{"formula": "LaGaTe3", "sg": "P3m1, No. 156", "xc": "PBE+D3(BJ)", "directionally averaged hole effective mass (harmonic mean) [m₀]": 0.535, "polycrystalline shear modulus in the Voigt-Reuss-Hill approximation [GPa]": 13.73, "polycrystalline Young's modulus (Hill) [GPa]": 36.02, "elastic stiffness c11 [GPa]": 51.51, "elastic stiffness c12 [GPa]": 22.66}
{"formula": "SnPtTe4", "sg": "P-3m1, No. 164", "xc": "PBE+D3(BJ)", "theoretical density [g/cm^3]": 8.423, "mean NN distance [angstrom]": 2.856, "a-axis lattice constant [angstrom]": 4.114, "c-axis length [angstrom]": 11.08, "average nearest-neighbor distance at the 3-coordinate Te site [angstrom]": 2.856}
{"formula": "Mo3InTe3", "sg": "P63/m, No. 176", "xc": "PET-OMAD-S (machine-learned potential)", "elastic stiffness c44 [GPa]": 24.78, "Hill-averaged Poisson ratio": 0.244, "longitudinal wave velocity of the polycrystalline aggregate [km s⁻¹]": 3.003, "v_t (polycrystal) [km s⁻¹]": 1.747, "elastic Debye temperature θ_D [K]": 198.2}
{"formula": "CuAu-ordered GaAlN2", "xc": "PET-OMat-S (machine-learned potential)", "remark": "without LO-TO splitting", "maximum zone-center phonon frequency (no LO-TO splitting) [cm⁻¹]": 672}
{"formula": "cubic perovskite strontium cobaltite", "sg": "Pm-3m, No. 221", "case": "biaxially strained by -1% in the (001) plane", "measured": "unstrained SrCoO3 (Pm-3m): volume = 11.23 Å³/atom (diffraction)", "xc": "rSCAN", "atomic volume [Å³/atom]": 10.9}
{"formula": "baddeleyite-type NbNO", "sg": "P21/c, No. 14", "case": "biaxially strained by +3% in the (001) plane", "xc": "GGA-PBEsol", "distance from niobium to the furthest atom in its first coordination sphere [angstrom]": 2.237, "strain perpendicular to the (001) plane [%]": -2.158}
{"formula": "AlB2-type niobium diboride", "xc": "r²SCAN", "atomic volume [Å³/atom]": 9.2}
{"formula": "Mo3ReS8", "sg": "P-6m2, No. 187", "xc": "PBE+D3(BJ)", "atomic volume [Å³/atom]": 17.1}
{"formula": "SnSi4C5", "sg": "Cm, No. 8", "xc": "PBE0+D3(BJ)-ATM", "calculated band gap [eV]": 2.55}
{"formula": "HfZr2O6", "sg": "P-3m1, No. 164", "xc": "GGA-PBE", "E_f [eV atom⁻¹]": -3.42}
{"formula": "GaAl3N4", "sg": "Cm, No. 8", "case": "biaxially strained by +0.5% in the (001) plane", "xc": "r²SCAN", "electron effective mass m* [m₀]": 0.28}
{"formula": "GaP", "case": "sheet", "xc": "DFT-LDA", "calculated band gap [eV]": 1.28}
{"formula": "CsPbF3", "sg": "Amm2", "xc": "r2SCAN+D3(BJ)", "remark": "doubtful: it includes the strain energy of another functional's geometry", "E − E(Pm-3m) [meV atom⁻¹]": -3.83}
{"formula": "K4MgCo3F12", "sg": "C2, No. 5", "xc": "PBE+U", "atomic volume [Å³/atom]": 13.8}
{"formula": "LiIn", "sg": "Pm-3m, No. 221", "measured": "LiIn (Fd-3m): volume = 19.53 Å³/atom (diffraction)", "xc": "CHGNet 0.3.0 (machine-learned potential)", "atomic volume [Å³/atom]": 19.6}
{"formula": "yttrium orthoaluminate", "sg": "I4/mcm, No. 140", "xc": "GW (G0W0@PBE)", "calculated band gap [eV]": 5.52}
{"formula": "MgZn", "sg": "Fd-3m, No. 227", "xc": "PET-OMat-S (machine-learned potential)", "atomic volume [Å³/atom]": 18.0}
{"formula": "NiFeSe2", "sg": "P-4m2", "xc": "GGA-PBE", "remark": "not the ground state", "net magnetization [μB/atom]": 0.39}
{"formula": "cadmium metastannate", "sg": "R32, No. 155", "case": "lattice fixed to that of ZnSnO3", "measured": "unstrained CdSnO3 (Pnma): optical gap = 3.0 eV (at an unstated temperature)", "xc": "GGA-PBEsol", "calculated direct gap E_g,dir [eV]": 1.006}
{"formula": "Cd3Hg3Zn2Se8", "sg": "Cmm2, No. 35", "case": "biaxially strained by +2.4% in the (001) plane, cell otherwise fixed", "xc": "Stillinger-Weber (force field)", "energy relative to the unstrained structure [meV atom⁻¹]": 11.72, "mean biaxial stress (tension positive) [GPa]": 2.835}
{"formula": "rock-salt cadmium telluride", "sg": "Fm-3m, No. 225", "xc": "GGA-PBEsol", "DOS near E_F (about ±0.2 eV) [states/eV per atom]": 0.452, "⟨v_F⟩ [10⁵ m/s]": 5.504}
{"formula": "Bi2SeTe2", "case": "sheet", "xc": "HSE", "calculated band gap [eV]": 1.37}
{"formula": "LiFeF3", "sg": "Cmc21", "xc": "r²SCAN", "max. atomic spin moment m_s [μB]": 3.690}
{"formula": "MoSiC2", "sg": "R3m, No. 160", "xc": "GGA-PBE", "atomic volume [Å³/atom]": 11.7}